Computed values

rutile TiO2 in P42/mnm by PET-OMat-S (machine-learned potential) → average volume per atom 10.7 Å3/atom; vs experiment: volume 10.41 Å³/atom (diffraction)
O6 Pb2 Ru1 Ta1 in P4/mmm, (110)-plane biaxial strain: +1% by DFT (r2SCAN) → average volume per atom 13.1 Å3/atom
Ir3 Si1 in I4/mcm by PET-OMAD-S (machine-learned potential) → average volume per atom 13.6 Å3/atom
Al5 Ga1 P6 in P31m, ε_[11-20] = +1%, uniaxial by SevenNet-l3i5 (machine-learned potential) → average volume per atom 21.0 Å3/atom
Cs2AgRhF6 in Fm-3m by DFT (r2SCAN) → average volume per atom 17.3 Å3/atom
Au5 Mo1 in P-62m, (0001)-plane biaxial strain: +1% by DFT (r2SCAN) → average volume per atom 17.4 Å3/atom
Co3 Ta1 in R-3m by BEEF-vdW → average volume per atom 12.1 Å3/atom; vs experiment: volume 12.21 Å³/atom (diffraction)
Ba2LaBiO6 in R-3 by MACE-MPA-0+D3(BJ) (machine-learned potential) → average volume per atom 17.2 Å3/atom
Cu2 Hg1 Sc3 in P4/mmm by DFT (r2SCAN) → average volume per atom 18.4 Å3/atom
Ga2 Zr3 in P4/mbm by DFT (r2SCAN) → average volume per atom 19.9 Å3/atom; vs experiment: volume 19.94 Å³/atom (diffraction)
A15 Zr3Au, (111)-plane biaxial strain: +1.5% by EAM (force field) → average volume per atom 23.0 Å3/atom; vs experiment: unstrained Zr3Au (Pm-3n): volume 20.64 Å³/atom (diffraction)
Ga2 Mn1 Rh3 in P-3m1, ↑↑ spin arrangement by rev-vdW-DF2 → average volume per atom 13.7 Å3/atom
cubic perovskite SrNbO3 in Pm-3m by MS0 → average volume per atom 13.2 Å3/atom; vs experiment: SrNbO3 (Pnma): volume 13.07 Å³/atom (diffraction)
Al1 Co2 Ta1 in P4/mmm by DFT-PBEsol → average volume per atom 12.5 Å3/atom
MnN in I4/mmm, +2% biaxial strain in the (100) plane by DFT-PBEsol → average volume per atom 8.7 Å3/atom
C2 N2 S3 in Pnma, at 8 GPa by PET-OMat-S+D3(BJ) (machine-learned potential) → average volume per atom 14.1 Å3/atom; vs experiment: C2 N2 S3 (Pnma) at ambient pressure: volume 19.37 Å³/atom (diffraction)
Ti5MoSi2 in P-4m2 by DFT-PBEsol → average volume per atom 14.9 Å3/atom
tetragonal SrHfO3, ε_[110] = +1.5%, uniaxial by SCAN+rVV10 → average volume per atom 13.5 Å3/atom
C1 Sc1 Se1 Y1 in P63mc by hybrid DFT (HSE06) → average volume per atom 18.2 Å3/atom
Ga2 Y9 Zn1 in Cmmm by DFT (r2SCAN) → average volume per atom 28.4 Å3/atom
Mn2P in I4/mcm by MACE-MPA-0 (machine-learned potential) → average volume per atom 10.9 Å3/atom; vs experiment: Mn2P (P-62m): volume 12.26 Å³/atom (diffraction)
Cu3 Fe2 Ge1 in P63/mmc by DFT-PBEsol → average volume per atom 12.2 Å3/atom
C24H56BiI9N4 in P-1, ε_[010] = +3%, uniaxial by DFT (r2SCAN) (remark: doubtful: the cell isn't fully relaxed) → average volume per atom 13.1 Å3/atom; vs experiment: unstrained C24H56BiI9N4 (P-1): volume 12.49 Å³/atom (290 K, diffraction)
Co2 Fe9 Mo3 in Amm2 by PET-OMat-S (machine-learned potential) → average volume per atom 12.3 Å3/atom